First-principles data

Ni₃Ti₄V (space group P4/mmm, no. 123) by r²SCAN+SOC → m_orb(V) for M ∥ c -0.017 Bohr magnetons, orbital moment per V atom (M ∥ a) -0.017 Bohr magnetons
Cl₉K₃NaNi₂ (space group P-3m1, no. 164) by r²SCAN+U → average volume per atom 24.1 A^3/atom
MgBe2P2 (space group P-3m1) by r²SCAN+SOC → r²SCAN bandgap including SOC 1.05 eV
Li₃O₃Rh (space group R-3, no. 148) by r²SCAN shifted to the HSE06 gap → static refractive index n(0) 2.13, ε_inf 4.55, refractive index at a wavelength of 589 nm 2.22, long-wavelength Δn 0.101, birefringence at 589 nm 0.117, Abbe value 16
C15H10N2OS (space group P-1) by r²SCAN+rVV10 → S NQCC (absolute value) 36.9 MHz, highest zero-field quadrupole resonance frequency of the S nuclei 20.5 MHz
HfS₈V₄ (space group P6₃/mmc, no. 194) by r²SCAN shifted to the HSE06 gap → calculated offset of the absorption onset above the band gap 0.02 eV, absorption threshold for vertical transitions at α = 10 μm⁻¹ 1.27 eV, absorption coefficient at 589 nm from direct transitions 31 per μm, ideal solar conversion efficiency of a 0.5 micron thick PV cell without phonon-assisted absorption 32.5 %
AlBaF₅ (space group C2/c, no. 15) by DFT-r2SCAN → average volume per atom 14.0 A^3/atom [observed: AlBaF5 (P212121): volume = 13.55 Å³/atom (diffraction)]
AsEuNaS₄ (space group Ama2, no. 40) by DFT-r2SCAN → sodium electric field gradient (Vzz) -0.96 ×10²¹ V/m², EFG asymmetry (Na) 0.09, Na NQCC (absolute value) 2.42 MHz, highest zero-field quadrupole resonance frequency of the Na nuclei 1.21 MHz, europium electric field gradient (Vzz) -11.6 ×10²¹ V/m², EFG asymmetry (Eu) 0.16
AmF₈Fr₃ (space group I4/mmm, no. 139) by DFT-r2SCAN → saturation magnetization 0.17 T
RbCdAuS2 (space group P2/c) by r²SCAN+rVV10 → hole effective mass at 5° from the a* axis 0.68 m0, hole eff. mass (b direction) 0.84 m0, effective mass of holes at 5° to the c-axis 2.1 m0
Cu₃O₁₂Sn₄ (space group Im-3, no. 204) by DFT-r2SCAN → Bader partial charge averaged over Cu sites 1.29 e, Bader partial charge averaged over Sn sites 2.62 e, Bader partial charge averaged over O sites -1.20 e
Rb2PbSn2Se4 (space group C2/m) by r²SCAN+rVV10 → hull distance 25 meV per atom, E_coh 3.35 eV/atom, ρ 5.39 g cm⁻³, E_form (SOC) -0.820 eV/atom